First-principles data

[PBE] 1T-MnLi2O2, compare: mixture: equilibrium volume V_0 (GGA-PBE) = 9.33 Å^3/atom, GGA-PBE formation energy E_form = -1.595 eV/atom, PBE maximum on-site magnetic moment = 4.11 μB [expt.: volume 9.38 Å³/atom (diffraction)]
[PBE] IrThGe in Pnma, compare: mixture: equilibrium volume V_0 (GGA-PBE) = 20.71 Å^3/atom, GGA-PBE formation energy E_form = -0.899 eV/atom
[PBE] LiOH·H2O in P2, compare: structure: equilibrium volume V_0 (GGA-PBE) = 7.22 Å^3/atom, GGA-PBE formation energy E_form = -1.185 eV/atom [expt.: LiH3O2 (C2/m): volume 7.59 Å³/atom (diffraction); LiOH(H2O) (C2/m): formation enthalpy -188.77 kcal/mol (single crystal, 298 K)]
[PBE] Sr3Ta5O15 in P4/mmm, compare: mixture: equilibrium volume V_0 (GGA-PBE) = 13.92 Å^3/atom, GGA-PBE formation energy E_form = -2.983 eV/atom